Simulation summary

| formula | symmetry | case | method | result | experiment |
|---|---|---|---|---|---|
| ordered Zr0.5Ti0.5N | #123 | -0.5% biaxial strain in the (110) plane | GGA-PBE | electronic density of states near the Fermi level (within about 0.2 eV) 0.402 states/eV per atom; Fermi-surface average of vF 7.529 10⁵ m/s; energy difference ΔE with respect to the unstrained lattice 1.061 meV per atom; ⟨σ∥⟩ (tension positive) -3.196 GPa | - |
| TiTa2N3 | #174 | - | PET-OMat-S (machine-learned potential) | formation energy from the elements -1.31 eV per atom | - |
| spinel CdIn2O4 | Fd-3m | - | PET-MAD-S 1.6 (machine-learned potential) | longitudinal sound speed in the polycrystalline material 5.401 km s⁻¹; aggregate shear-wave velocity VS 2.501 km s⁻¹; Debye temperature from elastic constants 349.1 K | - |
| HfSnO2S | #123 | at 2 GPa | r²SCAN | volume change -1.559 % | - |
| Ge2SbGaTe5 | #156 | +1.2% biaxial strain in the (0001) plane | rev-vdW-DF2 | a-axis lattice constant 4.245 Å; c lattice constant 16.53 Å; theoretical density 6.272 g/cm³; mean nearest-neighbour (NN) spacing 2.941 Å; shortest Sb–X distance (X in the first shell) 3.012 Å; first-shell Sb bond distance (max.) 3.199 Å | - |
| Tl2TeCl6 | #225 | -2% uniaxial strain along [001] | LDA | mean atomic volume 25.6 A^3/atom | unstrained Tl2TeCl6 (Fm-3m): volume 28.68 Å³/atom (diffraction) |
| Ni2FeMn | #47 | +1.5% biaxial strain in the (010) plane | GGA-PBEsol | first-shell Fe bond distance (max.) 2.514 Å; relative change in the (010) interplanar spacing -1.481 % | - |
| LuYO3 | #156 | +1.5% biaxial strain in the (0001) plane | CHGNet 0.3.0 (machine-learned potential) | energy difference ΔE with respect to the unstrained lattice 4.417 meV per atom; ⟨σ∥⟩ (tension positive) 3.430 GPa | - |